{"compound": "Ru2TiSi", "space_group": "Fm-3m", "method": "vdW-DF-cx", "atomic volume [Å3/atom]": 13}
{"compound": "Ba₃Bi₂TeO₉", "space_group": "No. 165", "method": "PBEsol", "atomic volume [Å3/atom]": 16, "observed": "volume = 16.41 Å³/atom (diffraction)"}